HSE06 hybrid DFT gives C5H4CuO4 (P41212) a largest magnitude of the magnetisation integrated over one Cu-centred atomic sphere of 0.75 μ_B. HSE06 hybrid DFT predicts that the manganese fluoride Mn2F7 (C2/m, monoclinic) has a largest magnitude of the magnetisation integrated over one Mn-centred atomic sphere of 3.32 μ_B. HSE06 hybrid DFT predicts that the cesium cadmium palladium bromide CsCdPdBr6 (C2, monoclinic) has a largest magnitude of the magnetisation integrated over one Pd-centred atomic sphere of 0.52 μ_B and a largest magnitude of the magnetisation integrated over one Br-centred atomic sphere of 0.15 μ_B. HSE06 hybrid DFT gives BaNb(BO3)2 (R-3, rhombohedral) a largest magnitude of the magnetisation integrated over one Nb-centred atomic sphere of 0.50 μ_B. HSE06 hybrid DFT gives RaFeF6 (C2/m) a largest magnitude of the magnetisation integrated over one Fe-centred atomic sphere of 3.26 μ_B. HSE06 hybrid DFT predicts that the zinc nickel fluoride ZnNi2F6 (P42/mnm, tetragonal) has a largest magnitude of the magnetisation integrated over one Ni-centred atomic sphere of 1.76 μ_B. HSE06 hybrid DFT gives CaFe2Sb2(PO4)6 (R-3) a largest magnitude of the magnetisation integrated over one Fe-centred atomic sphere of 4.08 μ_B. HSE06 hybrid DFT predicts that FeAuCl5 (P-1) has a largest magnitude of the magnetisation integrated over one Fe-centred atomic sphere of 3.88 μ_B, a largest magnitude of the magnetisation integrated over one Au-centred atomic sphere of 0.24 μ_B and a largest magnitude of the magnetisation integrated over one Cl-centred atomic sphere of 0.19 μ_B. HSE06 hybrid DFT predicts that the strontium manganese gallium oxide Sr3Mn2GaO9 (P-3m1, trigonal) has a largest magnitude of the magnetisation integrated over one Mn-centred atomic sphere of 2.51 μ_B and a largest magnitude of the magnetisation integrated over one O-centred atomic sphere of 0.19 μ_B. HSE06 hybrid DFT gives the barium holmium manganese oxide Ba5Ho8Mn4O21 (I4/m, tetragonal) (remark: 4f moments left out) a largest magnitude of the magnetisation integrated over one Mn-centred atomic sphere of 3.97 μ_B. HSE06 hybrid DFT predicts that the silver manganese gold chloride Ag2MnAuCl6 (P1, triclinic) has a largest magnitude of the magnetisation integrated over one Mn-centred atomic sphere of 4.30 μ_B and a largest magnitude of the magnetisation integrated over one Ag-centred atomic sphere of 0.21 μ_B. HSE06 hybrid DFT predicts that Mg3Mn3(AsO4)4 (P21/c, monoclinic) has a largest magnitude of the magnetisation integrated over one Mn-centred atomic sphere of 4.18 μ_B. HSE06 hybrid DFT predicts that Rb2WBr4F2 (C2/m, monoclinic) has a largest magnitude of the magnetisation integrated over one W-centred atomic sphere of 0.85 μ_B. HSE06 hybrid DFT gives BiCrO4 (P2/c) a largest magnitude of the magnetisation integrated over one Cr-centred atomic sphere of 1.53 μ_B. HSE06 hybrid DFT predicts that melilite-type Ba2CoGe2O7 has a largest magnitude of the magnetisation integrated over one Co-centred atomic sphere of 2.53 μ_B. In the lab, Ba2CoGe2O7 (P-421m) shows an ordered moment of 2.81 μB (melilite type, orthorhombic Cmm2 description, single crystal, for Co, 0 K, unpolarized single-crystal neutron diffraction). HSE06 hybrid DFT gives the barium praseodymium copper oxide BaPr2CuO5 (P4/mbm, tetragonal) (remark: 4f moments left out) a largest magnitude of the magnetisation integrated over one Cu-centred atomic sphere of 0.69 μ_B. HSE06 hybrid DFT predicts that the barium chromium zirconium oxide Ba3CrZr2O9 (C2/m, monoclinic) has a largest magnitude of the magnetisation integrated over one Cr-centred atomic sphere of 1.72 μ_B. HSE06 hybrid DFT predicts that NiSbO2I (P21/m, monoclinic) has a largest magnitude of the magnetisation integrated over one Ni-centred atomic sphere of 1.64 μ_B. HSE06 hybrid DFT predicts that SrVSiO5 (C2/c, monoclinic) has a largest magnitude of the magnetisation integrated over one V-centred atomic sphere of 0.78 μ_B. HSE06 hybrid DFT predicts that TlFe2Cl8 (C2/m) has a largest magnitude of the magnetisation integrated over one Fe-centred atomic sphere of 3.87 μ_B, a largest magnitude of the magnetisation integrated over one Tl-centred atomic sphere of 0.25 μ_B and a largest magnitude of the magnetisation integrated over one Cl-centred atomic sphere of 0.17 μ_B. HSE06 hybrid DFT gives Rb4PdSbCl12 (P4/mmm, tetragonal) a largest magnitude of the magnetisation integrated over one Sb-centred atomic sphere of 0.19 μ_B. HSE06 hybrid DFT gives Na2CoTeO6 (Cc, monoclinic) a largest magnitude of the magnetisation integrated over one Co-centred atomic sphere of 0.96 μ_B. HSE06 hybrid DFT gives Ba4YIr3O12 (C2/m) a largest magnitude of the magnetisation integrated over one Ir-centred atomic sphere of 0.61 μ_B and a largest magnitude of the magnetisation integrated over one O-centred atomic sphere of 0.13 μ_B. HSE06 hybrid DFT gives LaZnAsN (P63mc, hexagonal) a largest magnitude of the magnetisation integrated over one N-centred atomic sphere of 0.20 μ_B and a largest magnitude of the magnetisation integrated over one As-centred atomic sphere of 0.17 μ_B. HSE06 hybrid DFT gives the barium strontium chromium oxide BaSr2CrO5 (I4/mcm, tetragonal) a largest magnitude of the magnetisation integrated over one Cr-centred atomic sphere of 1.50 μ_B. HSE06 hybrid DFT gives the barium vanadium oxide Ba2V5O9 (P4/mmm, tetragonal) a largest magnitude of the magnetisation integrated over one V-centred atomic sphere of 1.41 μ_B. HSE06 hybrid DFT gives Na2Mn3Cl8 (C2/m) a largest magnitude of the magnetisation integrated over one Mn-centred atomic sphere of 4.51 μ_B. HSE06 hybrid DFT predicts that Cu2Mn3Cr(PO4)6 (P1) has a largest magnitude of the magnetisation integrated over one Mn-centred atomic sphere of 3.27 μ_B, a largest magnitude of the magnetisation integrated over one Cr-centred atomic sphere of 2.41 μ_B and a largest magnitude of the magnetisation integrated over one Cu-centred atomic sphere of 0.81 μ_B. HSE06 hybrid DFT predicts that the holmium chromium bromide HoCrBr6 (C2, monoclinic) (remark: 4f moments left out) has a largest magnitude of the magnetisation integrated over one Cr-centred atomic sphere of 2.93 μ_B. HSE06 hybrid DFT gives K2U(BO3)2 (R-3m, rhombohedral) a largest magnitude of the magnetisation integrated over one U-centred atomic sphere of 1.68 μ_B. HSE06 hybrid DFT predicts that Mn2SnCl6 (P-31m) has a largest magnitude of the magnetisation integrated over one Mn-centred atomic sphere of 4.49 μ_B. HSE06 hybrid DFT predicts that La2FeInO6 (P21/c) has a largest magnitude of the magnetisation integrated over one Fe-centred atomic sphere of 4.05 μ_B and a largest magnitude of the magnetisation integrated over one O-centred atomic sphere of 0.10 μ_B.